Computed values

According to rMS-RPBEl, VZrS2Se2 (space group P-6m2) has a magnetic moment of 0.18 μB per atom.
At the PBEsol level, V9MoW (space group Cm) shows a computed band gap of 0.00 eV.
According to PBEsol, SnCuNi2 (space group P4/mmm) has a formation energy of -0.16 eV per atom.
According to PBEsol, AuIr3 (space group I4/mmm) (lattice parameters set to Ir3Rh values) (remark: doubtful) has a mean Fermi velocity of 4.213 10⁵ m/s.
At the PET-OMAD-S (machine-learned potential) level, Zn3Hg2MgSe6 (space group Cm) shows a shear modulus (Hill average) of 17.08 GPa, a Young's modulus (Hill average) of 46.36 GPa, a Poisson's ratio (Hill average) of 0.357, a longitudinal speed of sound in a polycrystal of 3.562 km/s, a transverse speed of sound in a polycrystal of 1.678 km/s and an elastic Debye temperature of 192.3 K.
According to r²SCAN, WTa2Ge2 (space group P4/mbm) (+1.5% (001) biaxial strain) has a lattice constant a of 6.785 Å, a lattice constant c of 3.535 Å, a density of 14.10 g/cm³, a mean distance to the nearest neighbour of 2.615 Å, a shortest distance from W to its first shell of neighbours of 2.631 Å and a longest distance from W to its first shell of neighbours of 2.631 Å.
At the LDA (VWN) level, Ti2Te3 (space group R-3) shows a density of states within about 0.2 eV of the Fermi level of 0.778 states/eV per atom.
At the r²SCAN level, GaMo4GeC2 (space group P-6m2) shows a volume of 13.3 Å³ per atom.
At the r²SCAN level, CdZnK6H10 (space group I-42m) (+2% (001) biaxial strain) shows a strain normal to the (001) plane of -1.321 %.
At the LDA level, RhPdNi2Sn2 (space group P4mm) (remark: doubtful: it includes the strain energy of another functional's geometry) shows a formation energy of -0.29 eV per atom.
At the HSE06 level, PtFeAs6 (space group C2/m) shows a computed smallest direct gap of 0.343 eV.
According to PBEsol, MoNb3N2 (space group P3m1) has a bulk modulus of 258 GPa.
According to rev-vdW-DF2, V3S2Te4 (space group P3m1) has a density of states within about 0.2 eV of the Fermi level of 0.876 states/eV per atom, a spin polarisation near the Fermi level of -9.66 % and a largest spin moment on one atom of 0.704 μB.
According to HLE17, SnSr2I6 (space group R-3m) has an electron effective mass of 0.60 electron masses.
According to r²SCAN, PbCuDy (space group F-43m) has a density of states within about 0.4 eV of the Fermi level of 1.487 states/eV per atom, a spin polarisation near the Fermi level of -87.38 % and a largest spin moment on one atom of 4.809 μB.
According to SevenNet-l3i5+D3(BJ) (machine-learned potential), BaSbTe2F (space group P2_1/c) (remark: without LO-TO splitting) has a highest zone-center phonon of 249 cm⁻¹.
According to MACE-MPA-0+D3(BJ) (machine-learned potential), TaLiO3 (space group Pnma) has a volume of 10.0 Å³ per atom. As measured, TaLiO3 (R3c) has a volume of 10.56 Å³/atom (diffraction).
According to HSE06, ordered HgSi0.25Ge0.75 (space group R3m) has a density of states within about 0.2 eV of the Fermi level of 0.348 states/eV per atom.
At the PBEsol level, Be3MgS3Se (space group Pmm2) shows a transverse speed of sound in a polycrystal of 3.819 km/s and an elastic Debye temperature of 495.5 K.
According to PBEsol, InNb15 (space group Pm-3m) ([001]–[110] shear strain: +4.5%) has a density of states within about 0.4 eV of the Fermi level of 1.080 states/eV per atom, an energy relative to the unstrained cell of 3.173 meV/atom and a shear stress of 1.322 GPa.
According to r²SCAN, GaIn2Zn2Ge (space group P1) (-0.8% (001) biaxial strain) has a lattice constant a of 4.030 Å, a lattice constant b of 5.233 Å, a lattice constant c of 6.321 Å, a density of 7.067 g/cm³, a mean distance to the nearest neighbour of 2.668 Å and a shortest distance from Ga to its first shell of neighbours of 2.650 Å.
At the r²SCAN+rVV10 level, CoNiZrHf (space group F-43m) (lattice parameters set to HfZrRuCo values) shows a magnetic moment of 0.06 μB per atom.
According to WC, Ni2CuAl (space group P4/mmm) has a volume of 11.2 Å³ per atom.
According to rev-vdW-DF2, PtVMoTe6 (space group Cm) has a volume of 25.0 Å³ per atom.
According to SevenNet-l3i5 (machine-learned potential), CaSrCsO6I (space group R3) has a volume of 17.6 Å³ per atom.
At the r²SCAN level, Cu4Sb6N12O (space group I-43m) shows a density of states within about 0.4 eV of the Fermi level of 0.655 states/eV per atom.
According to r²SCAN+rVV10, Al3RhRu2 (space group P4/mmm) has a density of states within about 0.2 eV of the Fermi level of 0.577 states/eV per atom.
According to rigid-ion Morse (force field), ilmenite SnZnO3 (under uniaxial strain of -1% in the [0001] direction) has a volume of 11.2 Å³ per atom.
According to r²SCAN, GaIn2BP4 (space group I-42m) has a bulk modulus of 88 GPa.
At the r²SCAN level, In2CaSb (space group P4/mmm) (at 3 GPa) (remark: doubtful) shows a mean Fermi velocity of 8.283 10⁵ m/s.
According to HLE17, ZnBa3P2O (space group P4/mmm) (at 1.5 GPa) has a hole mass (harmonic mean over directions) of 0.503 m_e.
According to SevenNet-l3i5 (machine-learned potential), Sn2Ga4Ba3 (space group C2/m) has a lowest optical phonon at the zone centre (negative if imaginary) of 36.69 cm⁻¹.